Calculations on tetragonal In4SrY (space group I-4m2) with PBEsol yield a mean atomic volume of 28.6 A^3/atom.
Calculations on tetragonal F5PdRb2 (space group P4/mmm) (at 7.5 GPa) with HSE06 yield a mean atomic volume of 16.0 A^3/atom.
Calculations on chalcopyrite AlCuS2 with PET-MAD-S 1.6 (machine-learned potential) yield a mean atomic volume of 18.4 A^3/atom. In the lab, it shows a volume of 18.57 Å³/atom (diffraction).
Calculations on rhombohedral LiMgP (space group R-3m) with PBEsol yield a mean atomic volume of 17.9 A^3/atom.
With LDA, we obtain for MgCdSnS3 (space group P3m1) a mean atomic volume of 20.1 A^3/atom.
Calculations on BeCd2Te3 (space group P3m1) with LDA yield a mean atomic volume of 28.8 A^3/atom.
Calculations on PdPt5Ag2 (space group Immm) with EAM (force field) yield a mean atomic volume of 15.0 A^3/atom.
With HSE06, we obtain for tetragonal Al4NSb3 (space group I-42m) (+1.5% uniaxial strain along [110]) a mean atomic volume of 22.9 A^3/atom.
With PBEsol, we obtain for rhombohedral Al2In2N7Sc3 (space group R-3m) (-2% biaxial strain in the (0001) plane) a mean atomic volume of 10.4 A^3/atom.
With MACE-MPA-0 (machine-learned potential), we obtain for tetragonal ordered Ga0.2Al0.8Sb (space group I-4m2) a mean atomic volume of 29.9 A^3/atom.
With rigid-ion Morse (force field), we obtain for orthorhombic O2Sn (space group Pnma) a mean atomic volume of 12.8 A^3/atom. In the lab, O2Sn (P42/mnm) shows a volume of 11.97 Å³/atom (diffraction).
With r²SCAN+D3(BJ), we obtain for rhombohedral NiPt2Se6 (space group R-3) a mean atomic volume of 19.8 A^3/atom.
Calculations on monoclinic NiP2 (space group C2/c) with r²SCAN yield a mean atomic volume of 14.6 A^3/atom. In the lab, it shows a volume of 14.59 Å³/atom (diffraction).
With SevenNet-0 (machine-learned potential), we obtain for tetragonal Ta2W3Zr (space group P4/mmm) a mean atomic volume of 17.7 A^3/atom.
Calculations on monoclinic Al4N3P (space group Cm) with r²SCAN yield a mean atomic volume of 12.6 A^3/atom.
With r²SCAN, we obtain for tetragonal C4Nb3Zr (space group I4/mmm) a mean atomic volume of 11.7 A^3/atom.
With r²SCAN, we obtain for Sr2Na2AsPO8 (space group Amm2) a mean atomic volume of 14.6 A^3/atom.
Calculations on hexagonal BrCl2Na (space group P6_3/mmc) with PET-MAD-S 1.6 (machine-learned potential) yield a mean atomic volume of 29.7 A^3/atom.
Calculations on orthorhombic Au2BaSiTe4 (space group I222) with HSE06 yield a mean atomic volume of 33.7 A^3/atom.
With HSE06, we obtain for tetragonal BaCs2O4Pt (space group I-4m2) a mean atomic volume of 20.5 A^3/atom.
With r²SCAN, we obtain for tetragonal MoSnW (space group I4/mmm) (at 1.5 GPa) a mean atomic volume of 18.5 A^3/atom.
Calculations on AgInP2Se5S (space group P1) with SevenNet-0+D3(BJ) (machine-learned potential) yield a mean atomic volume of 23.1 A^3/atom.
Calculations on monoclinic Be2P3Pb2Sb (space group C2) with PET-OMat-S (machine-learned potential) yield a mean atomic volume of 23.1 A^3/atom.
With LDA, we obtain for trigonal Ge6SSeTe4 (space group P3m1) a mean atomic volume of 23.9 A^3/atom.
With PBEsol, we obtain for AlBN2 (space group Pmn21) (+1% biaxial strain in the (100) plane) a mean atomic volume of 8.1 A^3/atom.
Calculations on RbAgH2I4 (space group I222) with optB88-vdW yield a mean atomic volume of 34.1 A^3/atom.
With LDA, we obtain for tetragonal F4H2K2MgZn (space group I4/mmm) a mean atomic volume of 12.3 A^3/atom.
Calculations on trigonal CdMgSSe (space group P3m1) (+1% biaxial strain in the (0001) plane) with LDA yield a mean atomic volume of 25.4 A^3/atom.
Calculations on Ti2AuZn (space group I4/mmm) with PBEsol yield a mean atomic volume of 15.5 A^3/atom.
With HSE06, we obtain for orthorhombic ordered Ga0.375Al0.625 (space group Cmmm) (remark: doubtful: it relaxed to a cell whose proportions differ from the given one's by over 8%) a mean atomic volume of 16.8 A^3/atom.
Calculations on B19 NbPt with r²SCAN+D3(BJ) yield a mean atomic volume of 16.0 A^3/atom.
With MACE-MPA-0 (machine-learned potential), we obtain for hexagonal Ni5V (space group P-62m) a mean atomic volume of 11.1 A^3/atom.